Relaxed structures from a DFT study of Pd on Sc's site in Sc2O3 (Ia-3)

They can include metastable forms and reference structures, such as a clean host or a free molecule. Learned potentials proposed many of the starting structures, and made any amorphous part.

A periodic cell (O96PdSc63, charge +1), relaxed in r2SCAN:
160
Lattice="-9.8336 -9.8336 0 -9.8336 0 -9.8336 0 -9.8336 -9.8336" pbc="T T T"
O -11.164 -11.088 -18.784
O -13.806 -13.349 -18.385
O -16.043 -15.687 -18.27
Sc -12.641 -14.745 -17.21
Sc -11.932 -9.843 -17.197
Sc -14.755 -12.294 -16.857
Sc -9.805 -7.374 -16.852
O -16.043 -13.811 -16.142
O -10.776 -11.234 -16.057
O -13.459 -10.774 -16.149
O -8.54 -8.902 -16.141
O -15.687 -18.271 -16.043
O -13.812 -16.143 -16.043
O -18.271 -16.043 -15.687
O -13.36 -13.464 -15.692
O -11.226 -8.546 -15.718
Sc -12.293 -16.857 -14.755
Sc -14.751 -14.751 -14.751
Sc -12.295 -11.947 -14.751
Sc -17.21 -12.641 -14.745
Sc -9.831 -9.84 -14.748
Sc -7.372 -7.73 -14.74
O -13.348 -18.385 -13.806
O -16.143 -16.043 -13.812
O -11.229 -13.465 -13.813
O -8.443 -11.126 -13.811
O -13.353 -8.547 -13.816
O -10.773 -16.15 -13.46
O -15.692 -13.361 -13.464
O -13.813 -11.229 -13.465
O -8.898 -8.445 -13.464
O -10.769 -6.312 -13.465
O -13.463 -15.693 -13.361
O -8.547 -13.817 -13.352
O -11.122 -10.774 -13.366
O -6.202 -8.897 -13.355
O -18.384 -13.807 -13.348
Sc -14.745 -17.21 -12.641
Sc -9.835 -12.295 -12.641
Sc -16.857 -14.755 -12.294
Sc -11.947 -14.752 -12.295
Sc -2.815 -9.862 -12.293
Sc -12.641 -9.835 -12.295
Sc -7.727 -9.836 -12.29
Sc -11.937 -4.927 -12.295
Sc -9.843 -17.198 -11.933
Sc -14.751 -12.296 -11.947
Sc -4.927 -12.295 -11.937
Sc -9.831 -7.378 -11.94
O -11.087 -18.784 -11.164
O -8.545 -15.719 -11.226
O -13.465 -13.813 -11.229
O -16.056 -10.776 -11.233
O -6.203 -10.768 -11.223
O -11.122 -8.895 -11.228
O -8.541 -5.856 -11.223
O -10.773 -13.366 -11.122
O -18.784 -11.165 -11.087
O -8.895 -11.229 -11.122
O -13.811 -8.444 -11.125
O -3.948 -8.441 -11.121
O -5.85 -6.314 -11.12
O -10.765 -3.526 -11.127
O -11.233 -16.057 -10.776
O -16.149 -13.46 -10.774
O -6.311 -13.465 -10.77
O -13.365 -11.123 -10.774
O -3.526 -11.128 -10.765
O -8.438 -8.545 -10.772
O -11.222 -6.204 -10.769
Sc -12.293 -2.815 -9.862
Sc -7.373 -16.852 -9.805
Sc -9.84 -14.749 -9.831
Sc -12.295 -12.642 -9.834
Sc -17.197 -11.933 -9.843
Sc -7.378 -11.94 -9.832
Sc -14.748 -9.832 -9.84
Sc -9.833 -9.834 -9.833
Sc -4.918 -9.836 -9.827
Sc -12.289 -7.728 -9.835
Sc -2.469 -7.735 -9.824
Sc -7.372 -7.026 -9.832
Sc -9.827 -4.919 -9.836
Sc -4.917 -4.917 -9.833
O -8.444 -13.464 -8.898
O -11.229 -11.122 -8.895
O -16.141 -8.54 -8.901
O -6.301 -8.545 -8.893
O -13.355 -6.203 -8.897
O -3.517 -6.208 -8.893
O -8.434 -3.611 -8.89
O -0.883 -8.502 -8.579
O -8.902 -16.141 -8.54
O -13.817 -13.353 -8.547
O -15.718 -11.227 -8.546
O -5.855 -11.224 -8.541
O -10.771 -8.439 -8.545
O -8.893 -6.302 -8.545
O -8.579 -0.884 -8.503
O -11.126 -13.812 -8.443
O -8.545 -10.772 -8.439
O -13.464 -8.899 -8.444
O -3.61 -8.892 -8.433
O -6.202 -5.854 -8.438
O -11.121 -3.948 -8.44
Sc -9.835 -12.29 -7.727
Sc -14.74 -7.372 -7.73
Sc -4.916 -7.372 -7.72
Sc -9.824 -2.47 -7.734
Sc -7.73 -14.74 -7.372
Sc -16.852 -9.805 -7.374
Sc -11.94 -9.832 -7.377
Sc -7.026 -9.832 -7.372
Sc -7.72 -4.916 -7.371
Sc -2.81 -4.912 -7.373
Sc -9.832 -7.372 -7.026
Sc -4.922 -2.458 -7.026
O -13.464 -10.771 -6.311
O -8.545 -8.894 -6.301
O -11.12 -5.85 -6.314
O -1.282 -5.861 -6.319
O -6.203 -3.974 -6.306
O -8.897 -13.355 -6.202
O -10.768 -11.223 -6.203
O -5.854 -8.438 -6.202
O -3.974 -6.307 -6.203
O -8.893 -3.518 -6.207
O -6.314 -11.12 -5.851
O -11.223 -8.541 -5.855
O -8.438 -6.203 -5.854
O -3.524 -3.625 -5.855
O -6.318 -1.283 -5.861
Sc -12.295 -11.937 -4.927
Sc -9.836 -9.828 -4.918
Sc -4.917 -9.834 -4.917
Sc -7.371 -7.72 -4.915
Sc -2.457 -7.027 -4.922
Sc -9.833 -4.917 -4.917
Sc -4.916 -4.916 -4.916
Sc 0 -4.917 -4.917
Sc -7.373 -2.81 -4.912
Sc -4.917 0 -4.917
O -6.306 -6.204 -3.974
O -1.396 -3.624 -3.979
O -8.441 -11.122 -3.948
O -8.891 -8.434 -3.61
O -5.855 -3.525 -3.624
O -3.979 -1.397 -3.624
O -11.127 -10.765 -3.526
O -6.207 -8.893 -3.518
O -3.624 -5.856 -3.524
Sc -9.862 -12.294 -2.815
Sc -4.912 -7.374 -2.81
Sc -7.734 -9.825 -2.47
Sc -7.026 -4.922 -2.457
O -3.624 -3.98 -1.397
O -5.86 -6.319 -1.282
O -8.502 -8.58 -0.883
Sc -4.917 -4.917 0
Pd 0 0 0.001

A periodic cell (O96PdSc63, charge -3), relaxed in r2SCAN:
160
Lattice="-9.8336 -9.8336 0 -9.8336 0 -9.8336 0 -9.8336 -9.8336" pbc="T T T"
O -11.384 -11.206 -18.553
O -13.811 -13.347 -18.38
O -16.01 -15.657 -18.257
Sc -12.636 -14.731 -17.218
Sc -11.923 -9.796 -17.249
Sc -14.73 -12.275 -16.858
Sc -9.857 -7.38 -16.881
O -16.031 -13.801 -16.133
O -13.46 -10.754 -16.128
O -8.538 -8.87 -16.138
O -15.677 -18.245 -16.018
O -13.805 -16.124 -16.025
O -10.748 -11.211 -15.992
O -18.266 -16.015 -15.682
O -13.346 -13.446 -15.685
O -11.208 -8.532 -15.624
Sc -14.756 -19.658 -14.753
Sc -12.279 -11.915 -14.757
Sc -9.827 -9.818 -14.76
Sc -7.378 -7.705 -14.757
Sc -12.282 -16.85 -14.726
Sc -14.744 -14.731 -14.737
Sc -9.836 -14.748 -14.748
Sc -17.231 -12.64 -14.746
O -13.379 -18.367 -13.829
O -16.143 -16.015 -13.805
O -11.225 -13.448 -13.809
O -8.433 -11.117 -13.808
O -13.373 -8.542 -13.81
O -10.754 -16.124 -13.453
O -13.806 -11.222 -13.454
O -8.889 -8.424 -13.457
O -10.78 -6.308 -13.461
O -18.381 -13.834 -13.389
O -8.545 -13.8 -13.363
O -15.691 -13.331 -13.448
O -6.217 -8.887 -13.359
O -13.454 -15.68 -13.342
O -11.117 -10.758 -13.34
Sc -14.754 -17.211 -12.642
Sc -9.836 -12.285 -12.649
Sc -11.913 -14.755 -12.276
Sc -16.866 -14.707 -12.279
Sc -2.818 -9.856 -12.29
Sc -12.646 -9.827 -12.294
Sc -7.73 -9.826 -12.299
Sc -11.955 -4.917 -12.297
Sc -4.928 -12.292 -11.951
Sc -9.771 -17.252 -11.929
Sc -14.746 -12.272 -11.917
Sc -9.835 -7.365 -11.945
O -11.285 -18.495 -11.413
O -8.536 -15.609 -11.209
O -13.442 -13.808 -11.223
O -18.405 -11.645 -11.239
O -6.231 -10.776 -11.238
O -15.969 -10.744 -11.202
O -11.12 -8.891 -11.233
O -8.543 -5.859 -11.237
O -10.761 -13.331 -11.117
O -8.904 -11.218 -11.126
O -4.065 -8.465 -11.13
O -13.801 -8.421 -11.126
O -5.863 -6.301 -11.126
O -10.79 -3.577 -11.148
O -6.314 -13.45 -10.773
O -13.327 -11.11 -10.767
O -3.575 -11.133 -10.782
O -8.443 -8.541 -10.776
O -11.233 -6.219 -10.783
O -11.215 -15.984 -10.743
O -16.091 -13.469 -10.745
Sc -7.361 -16.847 -9.849
Sc -14.741 -14.759 -9.838
Sc -9.826 -14.755 -9.828
Sc -4.902 -14.73 -9.833
Sc -12.291 -12.645 -9.834
Sc -7.381 -11.936 -9.839
Sc -14.752 -9.812 -9.827
Sc -9.836 -9.827 -9.841
Sc -4.927 -9.834 -9.843
Sc -12.292 -7.716 -9.836
Sc -2.439 -7.727 -9.84
Sc -7.378 -7.018 -9.838
Sc -9.836 -4.905 -9.845
Sc -12.251 -2.765 -9.85
Sc -17.177 -11.972 -9.74
O -8.431 -13.449 -8.889
O -11.226 -11.114 -8.914
O -16.127 -8.522 -8.871
O -6.342 -8.548 -8.899
O -13.348 -6.196 -8.894
O -3.542 -6.21 -8.9
O -8.435 -3.694 -8.894
O -10.77 -8.438 -8.556
O -8.902 -6.336 -8.553
O -8.874 -16.13 -8.539
O -13.811 -13.365 -8.544
O -15.584 -11.186 -8.518
O -5.875 -11.237 -8.544
O -8.552 -10.766 -8.452
O -1.108 -8.269 -8.452
O -11.122 -4.027 -8.47
O -11.127 -13.801 -8.431
O -13.449 -8.867 -8.432
O -3.685 -8.915 -8.448
O -6.213 -5.86 -8.442
O -8.415 -1.116 -8.263
Sc -9.836 -12.29 -7.738
Sc -14.749 -7.358 -7.715
Sc -4.925 -7.39 -7.74
Sc -9.848 -2.407 -7.744
Sc -7.719 -14.747 -7.374
Sc -16.868 -9.839 -7.382
Sc -11.944 -9.828 -7.387
Sc -7.03 -9.835 -7.377
Sc -7.748 -4.926 -7.378
Sc -2.815 -4.938 -7.387
Sc -9.842 -7.369 -7.027
Sc -4.915 -2.456 -7.017
O -10.786 -11.231 -6.251
O -13.463 -10.767 -6.32
O -8.557 -8.894 -6.347
O -11.125 -5.847 -6.304
O -1.301 -5.841 -6.302
O -6.219 -3.981 -6.322
O -8.901 -13.351 -6.219
O -5.862 -8.447 -6.215
O -3.99 -6.325 -6.213
O -8.912 -3.539 -6.204
O -6.312 -11.122 -5.859
O -11.249 -8.531 -5.883
O -8.45 -6.215 -5.855
O -3.541 -3.649 -5.868
O -6.3 -1.29 -5.84
Sc -9.837 -14.742 -4.918
Sc -12.308 -11.943 -4.947
Sc -9.854 -9.829 -4.93
Sc -4.926 -9.837 -4.915
Sc -7.396 -7.753 -4.912
Sc -2.461 -7.024 -4.917
Sc -4.933 -4.931 -4.925
Sc -7.392 -2.807 -4.942
O -8.498 -11.129 -4.056
O -6.332 -6.217 -3.982
O -1.424 -3.636 -3.998
O -11.205 -10.752 -3.656
O -8.926 -8.433 -3.698
O -4.018 -1.409 -3.652
O -5.867 -3.533 -3.644
O -6.223 -8.921 -3.544
O -3.651 -5.866 -3.532
Sc -9.887 -12.247 -2.814
Sc -4.954 -7.394 -2.812
Sc -7.024 -4.91 -2.455
Sc -7.76 -9.9 -2.406
O -3.645 -3.978 -1.416
O -5.825 -6.276 -1.296
O -8.188 -8.405 -1.133
Pd -10.105 -10.285 -0.95

A periodic cell (O96PdSc63, charge -2, atomic moments summing to 1 μB), relaxed in r2SCAN:
160
Lattice="-9.8336 -9.8336 0 -9.8336 0 -9.8336 0 -9.8336 -9.8336" pbc="T T T"
O -11.352 -11.153 -18.603
O -13.818 -13.358 -18.38
O -16.027 -15.687 -18.27
Sc -12.643 -14.741 -17.214
Sc -11.941 -9.77 -17.222
Sc -14.73 -12.276 -16.861
Sc -9.854 -7.361 -16.839
O -16.024 -13.806 -16.151
O -13.453 -10.753 -16.131
O -8.538 -8.885 -16.141
O -15.68 -18.266 -16.03
O -13.806 -16.134 -16.034
O -10.752 -11.21 -16.01
O -18.259 -16.02 -15.677
O -13.344 -13.449 -15.687
O -11.203 -8.538 -15.584
Sc -17.212 -12.651 -14.766
Sc -12.274 -11.919 -14.756
Sc -7.37 -7.716 -14.755
Sc -12.285 -16.856 -14.74
Sc -14.746 -14.741 -14.749
Sc -9.822 -9.829 -14.749
O -13.363 -18.375 -13.821
O -16.139 -16.025 -13.809
O -11.222 -13.455 -13.812
O -8.425 -11.124 -13.798
O -13.369 -8.54 -13.804
O -10.76 -16.14 -13.462
O -15.681 -13.342 -13.458
O -13.801 -11.223 -13.458
O -8.881 -8.429 -13.453
O -13.454 -15.682 -13.354
O -18.368 -13.838 -13.391
O -8.541 -13.817 -13.358
O -6.208 -8.893 -13.359
O -10.772 -6.307 -13.447
O -11.112 -10.77 -13.335
Sc -14.754 -17.207 -12.65
Sc -9.827 -12.294 -12.644
Sc -11.922 -14.752 -12.287
Sc -16.856 -14.723 -12.285
Sc -12.639 -9.828 -12.29
Sc -7.725 -9.83 -12.291
Sc -2.803 -9.824 -12.281
Sc -11.952 -4.91 -12.289
Sc -9.818 -17.246 -11.931
Sc -14.735 -12.278 -11.927
Sc -4.918 -12.297 -11.948
Sc -9.83 -7.367 -11.938
O -11.201 -18.61 -11.317
O -18.436 -11.534 -11.316
O -8.541 -15.671 -11.215
O -13.445 -13.812 -11.225
O -6.22 -10.788 -11.238
O -15.962 -10.74 -11.22
O -11.116 -8.889 -11.226
O -8.546 -5.847 -11.232
O -10.757 -13.348 -11.119
O -8.901 -11.223 -11.12
O -4.042 -8.458 -11.138
O -13.798 -8.427 -11.117
O -5.861 -6.305 -11.127
O -10.791 -3.518 -11.13
O -11.227 -16.005 -10.766
O -16.103 -13.465 -10.763
O -6.315 -13.464 -10.773
O -13.32 -11.119 -10.768
O -3.536 -11.125 -10.784
O -8.442 -8.543 -10.77
O -11.229 -6.204 -10.773
Sc -7.384 -16.885 -9.843
Sc -9.83 -14.769 -9.83
Sc -12.284 -12.654 -9.832
Sc -17.2 -11.956 -9.82
Sc -7.382 -11.948 -9.836
Sc -14.737 -9.831 -9.824
Sc -9.834 -9.834 -9.834
Sc -4.931 -9.836 -9.844
Sc -12.285 -7.72 -9.831
Sc -2.468 -7.711 -9.848
Sc -7.383 -7.014 -9.836
Sc -9.837 -4.898 -9.837
Sc -4.917 -4.917 -9.834
Sc -12.284 -2.783 -9.824
O -8.438 -13.464 -8.894
O -11.225 -11.125 -8.897
O -16.132 -8.543 -8.884
O -6.348 -8.548 -8.899
O -13.353 -6.203 -8.894
O -3.565 -6.202 -8.905
O -8.441 -3.662 -8.901
O -5.87 -11.24 -8.55
O -8.877 -16.149 -8.537
O -13.806 -13.363 -8.54
O -15.626 -11.209 -8.53
O -10.766 -8.445 -8.547
O -8.911 -6.32 -8.549
O -11.127 -3.997 -8.452
O -11.121 -13.82 -8.435
O -8.552 -10.778 -8.441
O -13.448 -8.88 -8.429
O -3.705 -8.928 -8.448
O -6.223 -5.855 -8.442
O -1.233 -8.13 -8.349
O -8.466 -1.058 -8.35
Sc -9.837 -12.3 -7.729
Sc -14.749 -7.371 -7.719
Sc -4.933 -7.389 -7.74
Sc -9.849 -2.421 -7.736
Sc -7.715 -14.757 -7.378
Sc -16.864 -9.843 -7.386
Sc -11.942 -9.837 -7.376
Sc -7.028 -9.84 -7.377
Sc -7.746 -4.916 -7.38
Sc -2.812 -4.944 -7.383
Sc -9.84 -7.374 -7.023
Sc -4.914 -2.461 -7.017
O -13.459 -10.775 -6.308
O -8.555 -8.898 -6.332
O -11.126 -5.85 -6.309
O -1.299 -5.828 -6.276
O -6.214 -3.986 -6.313
O -8.895 -13.36 -6.22
O -10.787 -11.238 -6.214
O -5.867 -8.444 -6.209
O -3.986 -6.325 -6.21
O -8.907 -3.527 -6.206
O -6.298 -11.127 -5.862
O -11.242 -8.543 -5.869
O -8.445 -6.213 -5.855
O -3.528 -3.643 -5.858
O -6.304 -1.292 -5.847
Sc -12.297 -11.951 -4.912
Sc -9.845 -9.838 -4.918
Sc -4.917 -9.834 -4.917
Sc -7.393 -7.748 -4.911
Sc -2.455 -7.016 -4.901
Sc -9.834 -4.917 -4.917
Sc -4.922 -4.927 -4.918
Sc 0 -4.917 -4.916
Sc -7.382 -2.811 -4.927
Sc -4.917 0 -4.917
O -8.464 -11.129 -4.082
O -6.323 -6.218 -3.981
O -1.408 -3.647 -3.99
O -8.915 -8.457 -3.657
O -5.861 -3.534 -3.633
O -3.988 -1.401 -3.638
O -11.129 -10.782 -3.526
O -6.215 -8.914 -3.536
O -3.643 -5.861 -3.516
Sc -9.813 -12.307 -2.827
Sc -4.937 -7.391 -2.806
Sc -7.024 -4.926 -2.453
Sc -7.726 -9.897 -2.445
O -3.641 -3.98 -1.397
O -5.849 -6.309 -1.287
O -8.316 -8.514 -1.064
Sc -4.917 -4.917 0
Pd -0.001 0 0.001

A periodic cell (O96PdSc63, atomic moments summing to 0.9 μB), relaxed in r2SCAN:
160
Lattice="-9.8336 -9.8336 0 -9.8336 0 -9.8336 0 -9.8336 -9.8336" pbc="T T T"
O -11.175 -11.113 -18.754
O -13.808 -13.347 -18.384
O -16.044 -15.686 -18.271
Sc -12.645 -14.744 -17.211
Sc -11.927 -9.843 -17.228
Sc -14.755 -12.291 -16.857
Sc -9.815 -7.378 -16.872
O -13.461 -10.768 -16.155
O -16.045 -13.807 -16.139
O -8.54 -8.887 -16.147
O -15.681 -18.266 -16.032
O -13.814 -16.137 -16.04
O -10.778 -11.234 -16.049
O -18.275 -16.039 -15.694
O -13.362 -13.458 -15.69
O -11.224 -8.546 -15.725
Sc -12.294 -11.936 -14.757
Sc -9.831 -9.837 -14.765
Sc -12.297 -16.852 -14.749
Sc -14.755 -14.747 -14.748
Sc -17.214 -12.638 -14.738
Sc -7.375 -7.725 -14.749
O -13.368 -18.374 -13.818
O -16.153 -16.034 -13.81
O -11.226 -13.454 -13.818
O -8.441 -11.125 -13.821
O -13.352 -8.546 -13.819
O -10.78 -16.129 -13.465
O -15.694 -13.353 -13.456
O -13.814 -11.227 -13.463
O -8.9 -8.446 -13.468
O -10.77 -6.315 -13.467
O -13.467 -15.685 -13.354
O -8.544 -13.814 -13.352
O -11.121 -10.765 -13.367
O -6.213 -8.896 -13.359
O -18.387 -13.807 -13.346
Sc -14.761 -17.207 -12.647
Sc -9.834 -12.287 -12.649
Sc -16.861 -14.745 -12.284
Sc -11.948 -14.733 -12.294
Sc -12.64 -9.834 -12.296
Sc -7.729 -9.838 -12.296
Sc -2.822 -9.832 -12.3
Sc -11.937 -4.927 -12.293
Sc -9.857 -17.192 -11.945
Sc -14.759 -12.284 -11.935
Sc -4.916 -12.296 -11.942
Sc -9.831 -7.381 -11.943
O -11.189 -18.633 -11.327
O -8.539 -15.695 -11.219
O -13.467 -13.803 -11.227
O -16.051 -10.766 -11.215
O -6.206 -10.777 -11.231
O -11.121 -8.897 -11.226
O -8.545 -5.863 -11.226
O -10.773 -13.342 -11.124
O -18.745 -11.202 -11.075
O -8.897 -11.227 -11.124
O -13.804 -8.438 -11.125
O -4.014 -8.447 -11.125
O -5.857 -6.305 -11.122
O -10.767 -3.533 -11.122
O -11.237 -16.007 -10.767
O -16.145 -13.457 -10.765
O -6.309 -13.464 -10.771
O -13.358 -11.117 -10.775
O -3.522 -11.125 -10.768
O -8.437 -8.549 -10.775
O -11.225 -6.212 -10.774
Sc -2.469 -7.732 -9.87
Sc -12.282 -2.809 -9.851
Sc -7.385 -16.858 -9.815
Sc -9.835 -14.739 -9.838
Sc -12.295 -12.638 -9.832
Sc -17.198 -11.936 -9.797
Sc -7.378 -11.94 -9.835
Sc -14.745 -9.827 -9.834
Sc -9.833 -9.834 -9.833
Sc -4.922 -9.84 -9.833
Sc -12.289 -7.727 -9.832
Sc -7.371 -7.029 -9.835
Sc -9.831 -4.928 -9.829
Sc -4.917 -4.917 -9.833
O -8.441 -13.456 -8.893
O -11.23 -11.118 -8.892
O -6.309 -8.55 -8.892
O -16.145 -8.542 -8.899
O -13.357 -6.203 -8.896
O -3.522 -6.21 -8.902
O -8.43 -3.66 -8.9
O -0.922 -8.466 -8.592
O -8.9 -16.134 -8.545
O -13.81 -13.363 -8.545
O -15.653 -11.22 -8.542
O -5.862 -11.229 -8.542
O -3.616 -8.901 -8.452
O -10.77 -8.44 -8.542
O -8.893 -6.326 -8.543
O -11.122 -13.805 -8.441
O -8.546 -10.77 -8.44
O -13.461 -8.89 -8.436
O -6.199 -5.864 -8.44
O -11.127 -3.973 -8.448
O -8.477 -1.035 -8.34
Sc -9.836 -12.287 -7.724
Sc -14.751 -7.371 -7.725
Sc -4.907 -7.384 -7.732
Sc -9.81 -2.475 -7.722
Sc -7.73 -14.741 -7.374
Sc -16.844 -9.835 -7.367
Sc -11.938 -9.829 -7.37
Sc -7.026 -9.833 -7.371
Sc -7.719 -4.934 -7.373
Sc -2.806 -4.922 -7.383
Sc -9.832 -7.38 -7.017
Sc -4.905 -2.46 -7.02
O -13.454 -10.771 -6.308
O -8.545 -8.902 -6.299
O -11.122 -5.853 -6.315
O -1.28 -5.86 -6.321
O -6.199 -3.982 -6.313
O -8.897 -13.352 -6.199
O -10.767 -11.221 -6.199
O -5.852 -8.44 -6.204
O -3.973 -6.314 -6.211
O -8.887 -3.538 -6.202
O -3.514 -3.634 -5.857
O -6.315 -11.121 -5.848
O -11.226 -8.542 -5.846
O -8.44 -6.214 -5.849
O -6.299 -1.294 -5.849
Sc -12.291 -11.942 -4.917
Sc -9.836 -9.83 -4.902
Sc -4.917 -9.834 -4.917
Sc -7.373 -7.731 -4.91
Sc -2.453 -7.029 -4.929
Sc -9.833 -4.917 -4.917
Sc -4.912 -4.92 -4.919
Sc 0 -4.917 -4.917
Sc -7.37 -2.816 -4.918
Sc -4.917 0 -4.917
O -6.305 -6.209 -3.977
O -1.392 -3.628 -3.973
O -8.442 -11.121 -3.942
O -8.889 -8.433 -3.618
O -5.852 -3.53 -3.627
O -3.986 -1.401 -3.635
O -11.127 -10.78 -3.52
O -6.206 -8.899 -3.512
O -3.621 -5.86 -3.528
Sc -9.852 -12.289 -2.795
Sc -4.912 -7.377 -2.81
Sc -7.022 -4.923 -2.456
Sc -7.74 -9.824 -2.438
O -3.623 -3.982 -1.395
O -5.858 -6.32 -1.283
O -8.492 -8.554 -0.913
Sc -4.917 -4.917 0
Pd 0 0 0

A periodic cell (O96PdSc63, charge +2, atomic moments summing to 0.9 μB), relaxed in r2SCAN:
160
Lattice="-9.8336 -9.8336 0 -9.8336 0 -9.8336 0 -9.8336 -9.8336" pbc="T T T"
O -11.165 -11.08 -18.792
O -13.807 -13.349 -18.386
O -16.041 -15.687 -18.27
Sc -12.64 -14.746 -17.21
Sc -11.938 -9.838 -17.193
Sc -14.757 -12.294 -16.86
Sc -9.804 -7.371 -16.851
O -13.461 -10.774 -16.15
O -16.041 -13.812 -16.144
O -10.776 -11.236 -16.061
O -8.539 -8.903 -16.144
O -15.687 -18.27 -16.043
O -13.811 -16.145 -16.042
O -18.269 -16.043 -15.687
O -13.359 -13.464 -15.694
O -11.226 -8.546 -15.718
Sc -12.293 -16.86 -14.757
Sc -14.752 -14.752 -14.752
Sc -12.297 -11.95 -14.75
Sc -17.208 -12.641 -14.746
Sc -9.829 -9.841 -14.748
Sc -7.371 -7.728 -14.738
O -13.348 -18.385 -13.805
O -16.144 -16.043 -13.81
O -11.231 -13.468 -13.812
O -8.442 -11.125 -13.81
O -13.352 -8.546 -13.814
O -10.773 -16.153 -13.459
O -15.692 -13.362 -13.464
O -13.811 -11.23 -13.466
O -8.897 -8.446 -13.465
O -10.77 -6.313 -13.465
O -13.464 -15.693 -13.36
O -8.546 -13.816 -13.352
O -11.12 -10.776 -13.367
O -6.2 -8.898 -13.355
O -18.386 -13.806 -13.347
Sc -14.745 -17.21 -12.639
Sc -9.834 -12.295 -12.638
Sc -16.859 -14.756 -12.294
Sc -11.949 -14.751 -12.295
Sc -2.817 -9.862 -12.294
Sc -12.637 -9.835 -12.295
Sc -7.725 -9.836 -12.288
Sc -11.938 -4.929 -12.296
Sc -14.749 -12.297 -11.95
Sc -9.841 -17.195 -11.934
Sc -4.928 -12.296 -11.938
Sc -9.831 -7.379 -11.94
O -11.083 -18.789 -11.16
O -8.545 -15.723 -11.225
O -13.466 -13.816 -11.229
O -16.055 -10.776 -11.235
O -6.2 -10.769 -11.221
O -11.12 -8.895 -11.229
O -8.542 -5.856 -11.224
O -10.773 -13.368 -11.121
O -18.787 -11.164 -11.084
O -8.894 -11.23 -11.121
O -13.81 -8.443 -11.124
O -3.947 -8.441 -11.12
O -5.851 -6.315 -11.119
O -10.766 -3.525 -11.126
O -11.235 -16.06 -10.777
O -16.15 -13.46 -10.774
O -6.312 -13.465 -10.77
O -13.364 -11.123 -10.775
O -3.523 -11.127 -10.764
O -8.436 -8.546 -10.772
O -11.222 -6.202 -10.769
Sc -12.296 -2.82 -9.863
Sc -7.37 -16.848 -9.804
Sc -9.84 -14.748 -9.829
Sc -12.293 -12.64 -9.834
Sc -17.193 -11.937 -9.843
Sc -7.379 -11.941 -9.83
Sc -14.746 -9.832 -9.841
Sc -9.833 -9.834 -9.833
Sc -4.92 -9.836 -9.825
Sc -12.287 -7.726 -9.836
Sc -2.474 -7.731 -9.823
Sc -7.373 -7.028 -9.833
Sc -9.827 -4.919 -9.838
Sc -4.917 -4.917 -9.833
O -8.444 -13.465 -8.897
O -11.23 -11.121 -8.895
O -16.144 -8.54 -8.902
O -6.302 -8.545 -8.891
O -13.354 -6.202 -8.896
O -3.517 -6.207 -8.892
O -8.432 -3.607 -8.889
O -0.88 -8.504 -8.582
O -8.9 -16.143 -8.54
O -13.816 -13.352 -8.547
O -15.719 -11.226 -8.546
O -5.856 -11.224 -8.542
O -10.772 -8.438 -8.545
O -8.893 -6.3 -8.546
O -8.584 -0.878 -8.506
O -11.124 -13.811 -8.442
O -8.546 -10.772 -8.438
O -13.466 -8.898 -8.445
O -3.612 -8.892 -8.431
O -6.201 -5.852 -8.437
O -11.122 -3.944 -8.441
Sc -9.835 -12.289 -7.726
Sc -14.738 -7.371 -7.729
Sc -4.917 -7.37 -7.716
Sc -9.825 -2.473 -7.732
Sc -7.728 -14.739 -7.37
Sc -16.85 -9.805 -7.372
Sc -11.941 -9.831 -7.378
Sc -7.029 -9.833 -7.372
Sc -7.718 -4.916 -7.371
Sc -2.808 -4.911 -7.372
Sc -9.833 -7.372 -7.028
Sc -4.921 -2.457 -7.027
O -13.466 -10.769 -6.311
O -8.547 -8.891 -6.3
O -11.12 -5.851 -6.314
O -1.281 -5.861 -6.319
O -6.203 -3.975 -6.306
O -8.897 -13.355 -6.201
O -10.77 -11.222 -6.201
O -5.855 -8.438 -6.2
O -3.975 -6.305 -6.202
O -8.894 -3.515 -6.207
O -6.315 -11.121 -5.852
O -11.225 -8.543 -5.856
O -8.436 -6.2 -5.854
O -3.523 -3.624 -5.856
O -6.319 -1.282 -5.862
Sc -12.295 -11.939 -4.928
Sc -9.837 -9.827 -4.919
Sc -4.916 -9.834 -4.916
Sc -7.37 -7.717 -4.916
Sc -2.458 -7.026 -4.921
Sc -9.833 -4.917 -4.916
Sc -4.915 -4.915 -4.915
Sc 0 -4.917 -4.916
Sc -7.373 -2.807 -4.91
Sc -4.917 0 -4.916
O -6.307 -6.203 -3.972
O -1.397 -3.624 -3.98
O -8.44 -11.121 -3.948
O -8.89 -8.432 -3.605
O -5.856 -3.522 -3.625
O -3.98 -1.397 -3.623
O -11.128 -10.765 -3.522
O -6.206 -8.893 -3.516
O -3.626 -5.855 -3.522
Sc -9.863 -12.296 -2.815
Sc -4.91 -7.373 -2.806
Sc -7.728 -9.829 -2.473
Sc -7.027 -4.922 -2.457
O -3.626 -3.98 -1.397
O -5.86 -6.318 -1.28
O -8.501 -8.588 -0.874
Sc -4.917 -4.917 0.001
Pd 0 0 0
